DFT results

HSE predicts that GaNaTe₂ [I4/mcm] has a calculated least direct gap of 1.10 eV, a calculated band gap with spin-orbit coupling of 0.83 eV, a density of 4.98 g/cm³ and an energy above competing phases of 9 meV/atom.
HSE gives Tl₂TeO₃ [P3̄] a calculated least direct gap of 3.16 eV and a calculated band gap with spin-orbit coupling of 2.64 eV.
HSE gives Li₃PS₄ [Pmn2₁] a calculated least direct gap of 3.95 eV, a density of 1.90 g/cm³ and an energy above competing phases of 12 meV/atom.
r²SCAN gives Sc₃C₂ [P3m1] a calculated least direct gap of 0.54 eV.
HSE predicts that Ag₂GeTeS₂ [Imm2] has a calculated least direct gap of 0.98 eV.
HSE predicts that CdSc2S4 [Fd-3m] has a calculated least direct gap of 1.96 eV. As measured, it has an optical gap of 2.3 eV (spinel, optical absorption).
HSE gives SnGe₉ [I4̄] a calculated least direct gap of 0.62 eV and a calculated band gap with spin-orbit coupling of 0.50 eV. As measured, Ge0.9Sn0.1 (alloy, Fd-3m) has a smallest direct gap of 0.53 eV (film, 59 nm, 82 K, photovoltage spectroscopy).
HSE predicts that HfMo2O8 [P-31c] has a calculated least direct gap of 4.78 eV and a calculated band gap with spin-orbit coupling of 4.65 eV.
HSE gives CaO [P6₃/mmc] a calculated least direct gap of 5.84 eV. When CaO (phase not stated) is measured, the smallest direct gap is 6.88 eV (2 K, at X).
r²SCAN predicts that Y3Bi5O12 [Fmm2] has a calculated least direct gap of 2.78 eV.
HSE gives RbMo2O4 [P21/m] a calculated least direct gap of 0.77 eV.
HSE gives beta-GaNaO₂ a calculated least direct gap of 4.65 eV, a calculated band gap with spin-orbit coupling of 4.65 eV, a density of 3.91 g/cm³ and an energy above competing phases of -136 meV/atom. Experimentally, GaNaO2 (Pna21) has a density of 3.91 g/cm³ (β-NaFeO2 type).
HSE predicts that As₄S₃₀ [R3] has a calculated least direct gap of 3.44 eV.
HSE06+D3 predicts that GaIn₆Bi₄TlS₁₈ [Pm] has a calculated least direct gap of 2.33 eV, a density of 5.93 g/cm³ and an energy above competing phases of 36 meV/atom.
r2SCAN+rVV10 gives Ta3SeI4Br3 [P63mc] a calculated least direct gap of 0.99 eV.
HSE gives α-HfNBr a calculated least direct gap of 3.22 eV and a calculated band gap with spin-orbit coupling of 3.23 eV.
HSE predicts that AlMg₂AgTe₄ [I4̄2m] has a calculated least direct gap of 2.68 eV.
HSE predicts that orthorhombic W₃Y₂O₁₂ has a calculated least direct gap of 6.23 eV and a calculated band gap with spin-orbit coupling of 6.16 eV.
HSE gives Sn₂RbCsP₂ [P2₁/m] a calculated least direct gap of 0.85 eV and a calculated band gap with spin-orbit coupling of 0.72 eV.
HSE gives Al₃F₁₁ [P2₁/c] a calculated least direct gap of 6.98 eV.
HSE gives TiBiSrO₃F₃ [Pc] a calculated least direct gap of 4.75 eV.
HSE gives tetragonal LaOF [P4/nmm] a calculated least direct gap of 6.45 eV and a calculated band gap with spin-orbit coupling of 6.36 eV.
HSE gives TaVO4 [P2/c] a calculated least direct gap of 3.01 eV and a calculated band gap with spin-orbit coupling of 2.98 eV.
HSE predicts that HfBaN₂ [P4/nmm] has a calculated least direct gap of 2.31 eV and a calculated band gap with spin-orbit coupling of 2.20 eV. In experiments on it, the smallest direct gap is 2.18 eV (298 K, diffuse reflectance) and the band gap is 2.17 eV (polycrystal, optical absorption edge).
HSE gives Y₄SrSi₃O₁₃ [P3̄] a calculated least direct gap of 6.48 eV and a calculated band gap with spin-orbit coupling of 6.48 eV.
HSE gives CrZnO₄ [I4̄] a calculated least direct gap of 3.86 eV.
r2SCAN+U gives FeMn₂NaO₆ [Pnma] a calculated least direct gap of 1.69 eV.
r2SCANh gives CuPt-ordered AlGaAs₂ a calculated least direct gap of 1.86 eV, a calculated band gap with spin-orbit coupling of 1.75 eV, a density of 4.51 g/cm³ and an energy above competing phases of 4 meV/atom.
HSE predicts that Zn₈Se₈O₃₃ [P1] has a calculated least direct gap of 3.98 eV, a calculated band gap with spin-orbit coupling of 3.98 eV, a density of 3.24 g/cm³ and an energy above competing phases of 43 meV/atom.
r²SCAN predicts that La₂Si₂O₇ [P1̄] has a calculated least direct gap of 5.43 eV.
HSE predicts that In₄HgMgSe₈ [R3m] has a calculated least direct gap of 0.74 eV and a calculated band gap with spin-orbit coupling of 0.47 eV.
r2SCANh predicts that Sr2MgCdAs2Se [R3m] has a calculated least direct gap of 1.89 eV, a calculated band gap with spin-orbit coupling of 1.79 eV, a density of 4.77 g/cm³ and an energy above competing phases of -3 meV/atom.